DFT results

DFT (r2SCAN) predicts that magnesium cobalt oxide (MgCo<sub>3</sub>O<sub>6</sub>) (space group C2/m) has a volume of 9.7 Å3/atom.
DFT (r2SCAN) predicts that RbCO2F (space group P21/c) has a ΔE<sub>f</sub> of -1.96 eV/atom.
hybrid DFT (HSE06) gives Cd<sub>2</sub>Ge<sub>2</sub>As<sub>3</sub>P (space group C2) a calculated VBM–CBM gap of 0.73 eV.
an optimally tuned hybrid with spin-orbit coupling gives PbSb2O6-type SrSb<sub>2</sub>O<sub>6</sub> (space group P-31m) a calculated VBM–CBM gap of 5.92 eV. As measured, it has a band gap of 5.0 eV (powder, optical).
DFT (r2SCAN) predicts that titanium copper silicide (TiCuSi) (space group Pnma) has a bulk elastic modulus of 161 GPa.
r2SCAN+rVV10 predicts that TaNbTe4 (space group P1) has a theoretical density of 8.15 g/cm^3, an energy relative to competing phases of 8 meV/atom, an energy of cohesion of 4.67 eV/atom and a DOS at the Fermi level of 0.36 per eV per atom.
r2SCANh predicts that strontium nickel tungsten oxide (Sr<sub>2</sub>NiWO<sub>6</sub>) (space group I4/m) has a calculated smallest direct gap of 3.97 eV, a theoretical density of 7.02 g/cm^3 and an energy relative to competing phases of -37 meV/atom. Experiment gives it a band gap of 3.17 eV (powder, diffuse reflectance). Experiment gives Sr2NiWO6 (tetragonal double perovskite, I4/m) a density of 6.97 g/cm³ (powder, nanostructure, 292 K, X-ray density, nanocrystalline, 49 nm crystallites, XRD Rietveld refinement).
DFT (r2SCAN) predicts that intermetallic YNi<sub>2</sub>Ga (space group Pmma) has an energy released on N<sub>2</sub> uptake of 6.19 eV per molecule and a N<sub>2</sub> mass uptake (step 1) of 2.0 %.
hybrid DFT (HSE06) predicts that BaHf(BO3)2 (space group R-3c) has a calculated smallest direct gap of 6.59 eV.
r2SCAN+D4 gives Bi<sub>2</sub>GeTe<sub>4</sub> (space group R-3m) a net magnetization of 0.00 Bohr magnetons per atom.
hybrid DFT (HSE06) gives zinc-blende HgSe (space group F-43m) a calculated VBM–CBM gap of 0.00 eV. Measurements on it find a band gap of 0.0 eV (zero-gap material).
DFT (r2SCAN) gives mercury platinum oxide (HgPt<sub>3</sub>O<sub>6</sub>) (space group Cmmm) a ΔE<sub>f</sub> of -0.63 eV/atom.
diffusion Monte Carlo on cohesion (with LDA's fixed nodes) gives Ca3Al3N5 (space group P-1) an atomisation energy per atom calculated with diffusion QMC of 5.06 eV/atom.
DFT (r2SCAN) predicts that Mg2AgIn8 (space group P4/mmm) has a volume of 24.4 Å3/atom.
DFT (r2SCAN) gives intermetallic V<sub>4</sub>Mo<sub>3</sub>Al (space group R3m) a bulk elastic modulus of 195 GPa.
DFT (r2SCAN) gives Y2MnCrO6 (space group P21/c) a ΔE<sub>f</sub> of -3.12 eV/atom.
DFT (r2SCAN) gives Fe<sub>7</sub>Ta<sub>6</sub> mu phase a bulk elastic modulus of 194 GPa.
DFT (r2SCAN) predicts that indium ruthenium oxide (InRuO<sub>4</sub>) (space group P2<sub>1</sub>/c) has a calculated VBM–CBM gap of 0.63 eV.
r2SCAN+rVV10 predicts that CuAl3P2Se2 (space group P-4m2) has a bulk elastic modulus of 83 GPa.
r2SCAN+rVV10 predicts that K2BeS2 (space group Ibam) has a ΔE<sub>f</sub> of -1.35 eV/atom.
DFT (r2SCAN) predicts that intermetallic Sm<sub>2</sub>Co<sub>2</sub>Ga (space group Immm) (element: Ga) has a V<sub>zz</sub>(Ga) of 5.78 10²¹ V/m², a gallium quadrupole asymmetry parameter of 0.56, a nuclear quadrupole coupling constant (NQCC) of gallium-69 of 23.88 MHz and a ν<sub>NQR</sub>(⁶⁹Ga) of 12.55 MHz.
DFT (r2SCAN) gives TiSnB<sub>2</sub>O<sub>6</sub> (space group R-3) a volume of 11.1 Å3/atom.
DFT (r2SCAN) predicts that a (100)-oriented surface of magnesium nickel arsenide (Mg<sub>3</sub>Ni<sub>7</sub>As<sub>4</sub>) (space group C2/m) (spin-restricted) has a surface energy γ of 1.06 J m-2.
DFT (r2SCAN) predicts that Si<sub>2</sub>BP (space group P-4m2) has a rigidity modulus of 104 GPa and an E of 244 GPa.